Calculated properties

We ran MACE-MPA-0 (machine-learned potential) on SrMgCuP2 (P3m1) and found that its VRH shear modulus G is 32.75 GPa, its Young's modulus (Voigt–Reuss–Hill average) is 81.72 GPa, its elastic modulus C11 is 90.21 GPa, its elastic modulus C12 is 34.50 GPa, its elastic modulus C13 is 31.00 GPa and its elastic modulus C33 is 114.2 GPa.
Experiment gives unstrained ZrO2 (phase not stated) a static permittivity of 25. We ran PBEsol on anatase-type ZrO2 (-1.5% biaxial strain in the (001) plane) and found that its static k value is 14.3.
When Cu2PN2Br (P-6m2) (on the lattice of Cu2VN2Br) is calculated with PBEsol, the density of states within about 0.2 eV of the Fermi energy is 0.335 states/eV per atom.
When AgNiO2 (2H delafossite, charge-ordered tripled cell, P6322) is measured, the ordered moment is 1.552 μB (for Ni, 4 K, neutron powder diffraction). When 2H-AgNiO2 (P63/mmc) is calculated with PW91, the density of states within about 0.2 eV of the Fermi energy is 0.524 states/eV per atom, the DOS spin polarization near E_F is 75.13 % and the maximum site-projected spin moment is 0.734 Bohr magnetons.